Co2MgSi [Immm] by MS0 → V/N 11.2 A^3/atom
rhombohedral Fe5Cr3Mn3Si5 [#160] by TM (remark: doubtful) → V/N 10.9 A^3/atom
orthorhombic PtSrO3 [#63] by MACE-MPA-0 (machine-learned potential) → V/N 12.8 A^3/atom
Ba2CaRuO6 [Fm-3m] by OFR2 (remark: not the ground state) → V/N 14.3 A^3/atom
tetragonal Ru2SmGe2 [#139] by DFT-PBEsol → V/N 17.9 A^3/atom [experiment: volume = 17.76 Å³/atom (diffraction)]
Sb4AsPTeS3 [Cm] by HSE06+D3 → V/N 25.3 A^3/atom
hexagonal LiKS [#194] by DFT-r2SCAN → V/N 22.7 A^3/atom
cubic Al3Rh8Mn4Si [#221] by DFT-PBEsol → V/N 13.2 A^3/atom
monoclinic PbGe3SSe3 [#8] by DFT (LDA) → V/N 22.3 A^3/atom
rhombohedral Pt3MgO8 [#166] by MACE-MPA-0+D3(BJ) (machine-learned potential) → V/N 11.5 A^3/atom
orthorhombic GaIr2Ca2 [#71] by PET-OMat-S (machine-learned potential) → V/N 20.8 A^3/atom
tetragonal ordered Ba0.5Sr0.5O [#123] by DFT-r2SCAN → V/N 19.4 A^3/atom